| Formula | Space group | Case | Theory | Remark | Result | experiment |
|---|---|---|---|---|---|---|
| ThGe2 (thorium digermanide) | I41/amd | under biaxial strain of -2.25% in the (001) plane, other dimensions fixed | r2SCAN meta-GGA | - | mean distance to the nearest neighbour 2.681 Å; shortest distance from Ge to its first shell of neighbours 2.468 Å; longest distance from Ge to its first shell of neighbours 2.734 Å | - |
| Cu3 In7 Ni4 | P3m1 | - | DFT-LDA | doubtful: it includes the strain energy of another functional's geometry | energy of formation 0.32 eV per atom | - |
| Na2CO3 | C2/m | - | HSE06 hybrid DFT | - | calculated smallest direct gap 5.967 eV | - |
| VPt3Te8 | P2/m | - | PBE+D3(BJ) | - | calculated band gap 0.00 eV | - |
| Ge2 S1 Se1 | R-3m | - | PET-OMat-S (machine-learned potential) | - | elastic constant C44 50.66 GPa; Poisson's ratio (Hill average) 0.254; longitudinal speed of sound in a polycrystal 4.553 km/s; transverse speed of sound in a polycrystal 2.614 km/s; elastic Debye temperature 311.2 K | - |
| Hf3 N6 Nb2 Zr1 | P3m1 | - | PET-MAD-S 1.6 (machine-learned potential) | - | shear modulus (Hill average) 112.6 GPa; Young's modulus (Hill average) 289.4 GPa; elastic constant C11 364.7 GPa; elastic constant C12 133.7 GPa; elastic constant C13 174.3 GPa; elastic constant C33 327.0 GPa | - |
| GeSiO4 | C2 | +0.75% uniaxial strain along [100] | DFT (PBEsol) | - | mean electron mass 0.59 electron masses | - |
| BaZrO3 (BZO) | I4/mcm | -1.5% axial strain in the [001] direction | SevenNet-0 (machine-learned potential) | doubtful; without LO-TO splitting | top optical phonon 793 cm⁻¹ | unstrained BaZrO3 (cubic perovskite, Pm-3m): highest zone-centre phonon = 516 cm⁻¹ (single crystal, infrared reflectivity with Kramers-Kronig analysis) |
| InSc3Al2N6 | P3m1 | - | PET-OMAD-S (machine-learned potential) | - | shear modulus (Hill average) 55.96 GPa; Young's modulus (Hill average) 149.8 GPa; elastic constant C11 247.4 GPa; elastic constant C12 110.7 GPa; elastic constant C13 94.24 GPa; elastic constant C33 298.0 GPa | - |
| K3NiF6 (tripotassium hexafluoronickelate) | P-1 | - | PBE+U | - | lattice constant a 6.056 Å; lattice constant b 6.177 Å; lattice constant c 6.190 Å | - |
| Si2 Ti1 V1 | Cmmm | - | DFT (PBE) | - | longest distance from Ti to its first shell of neighbours 2.881 Å | - |
| Bi1 Mn1 Sn1 | Fmmm | under biaxial strain of -2.25% in the (010) plane, other dimensions fixed | r2SCAN meta-GGA | - | density of states within about 0.2 eV of the Fermi level 0.525 states/eV per atom; spin polarisation near the Fermi level -27.24 %; largest spin moment on one atom 3.548 μB | - |